Computed values

| crystal | symmetry | case | functional | remark | highest zone-center phonon frequency [cm-1] | experiment |
|---|---|---|---|---|---|---|
| Cu2CdGeTe4 | I-42m | +1.6% uniaxial strain along [001], other dimensions held | r2SCAN | without LO-TO splitting | 217 | - |
| Zr4NiCo | I422 | - | r2SCAN | without LO-TO splitting | 200 | - |
| NiAs-type PtSn | - | - | HSEsol+SOC | without LO-TO splitting | 202 | - |
| Ag3Ge | Pm-3m | - | PET-OMAD-S (machine-learned potential) | without LO-TO splitting | 159 | - |
| trigonal Co2 P2 Zr1 | P-3m1, no. 164 | - | MACE-MPA-0 (machine-learned potential) | without LO-TO splitting | 374 | - |
| rhombohedral tetraarsenic triselenide | R-3m, no. 166 | at 3 GPa | rVV10 | without LO-TO splitting | 258 | - |
| FrInO2 | I-42d | - | r2SCAN | without LO-TO splitting | 687 | - |
| zinc-blende GaAs | F-43m | +1.2% uniaxial strain along [111] | PBEsol | without LO-TO splitting | 263 | unstrained GaAs (F-43m): highest zone-centre phonon 268.2 cm⁻¹ (far-infrared ellipsometry) |
| pyrite FeS2 | Pa-3 | at 10 GPa | r2SCAN | without LO-TO splitting | 480 | FeS2 (pyrite, cubic, Pa-3) at ambient pressure: highest zone-centre phonon 430 cm⁻¹ (single crystal, 300 K, micro-Raman) |
| trigonal Pt2 Se6 Zr1 | P-3m1, no. 164 | at 8 GPa | GFN1-xTB (tight binding) | without LO-TO splitting | 251 | - |
| Mg2SnS3O | Cm | +3.6% shear strain between [001] and [010] | PBEsol | without LO-TO splitting | 557 | - |
| hexagonal-diamond germanium | P63/mmc, no. 194 | +2% uniaxial strain along [1-100] | r2SCAN | without LO-TO splitting | 294 | unstrained Ge (4-layer polytype, P63/mmc): highest zone-centre phonon 299 cm⁻¹ (powder, Raman) |
| orthorhombic Co2 Mo1 | Cmcm, no. 63 | at 20 GPa | r2SCAN | without LO-TO splitting | 333 | - |
| Sb2S2Se | R-3m | at 3 GPa | optPBE-vdW | without LO-TO splitting | 278 | - |
| tetragonal As1 F5 O1 Rb2 | I4mm, no. 107 | -0.5% biaxial strain in the (110) plane | r2SCAN | without LO-TO splitting | 875 | - |
| chalcopyrite-type zinc germanium phosphide | - | -1% biaxial strain in the (110) plane | HSEsol+SOC | without LO-TO splitting | 418 | unstrained ZnGeP2 (I-42d): highest zone-centre phonon 399 cm⁻¹ (optical phonon spectroscopy) |
| Cd5SeTe4 | R3m | -2% biaxial strain in the (0001) plane | PBEsol | without LO-TO splitting | 187 | - |
| cubic F6 Rb1 Tc1 | Fm-3m, no. 225 | +3% biaxial strain in the (110) plane, other dimensions held | r2SCAN | without LO-TO splitting | 661 | - |
| NbCu2 | I4/mmm | on the lattice of NbNi2 | PBEsol | without LO-TO splitting | 299 | - |
| CdHg5S4Te2 | P3m1 | +1% uniaxial strain along [11-20] | PET-MAD-S 1.6+D3(BJ) (machine-learned potential) | without LO-TO splitting | 280 | - |
| AgCNS | C2/c | - | PBEsol | without LO-TO splitting | 2139 | highest zone-centre phonon 2150 cm⁻¹ (powder, Raman) |
| trigonal Ba1 O6 Rh2 | P-31m, no. 162 | - | HSE06 | without LO-TO splitting | 696 | - |
| layered perovskite NaLaTiO4 | - | - | r2SCAN | without LO-TO splitting | 914 | - |
| Ta2IrCo3 | R-3m | - | PBEsol | without LO-TO splitting | 364 | - |
| Cs2Y2CaMgSe6 | Amm2 | - | PET-MAD-S 1.6 (machine-learned potential) | without LO-TO splitting | 332 | - |
| cubic Li1 Lu1 Pd1 Sn1 | F-43m, no. 216 | - | SG4 | without LO-TO splitting | 353 | - |
| tetragonal niobium nitride | I41md, no. 109 | - | PBEsol | without LO-TO splitting | 586 | - |
| trigonal Br6 Cs1 Mg1 Sb1 | P312, no. 149 | - | PBEsol | without LO-TO splitting | 249 | - |
| hexagonal dicobalt silicide | P63/mmc, no. 194 | - | PBEsol | without LO-TO splitting | 430 | - |
| orthorhombic In6 P1 Sb5 | C222, no. 21 | - | PBEsol | without LO-TO splitting | 284 | - |
| trigonal C1 N1 Si2 Zr4 | P-3m1, no. 164 | -2.25% biaxial strain in the (0001) plane | PBEsol | without LO-TO splitting | 602 | - |
| rhombohedral Ge2 S3 Se1 Sn2 | R3m, no. 160 | +2.25% shear strain between [1-100] and [0001] | PBEsol | without LO-TO splitting | 245 | - |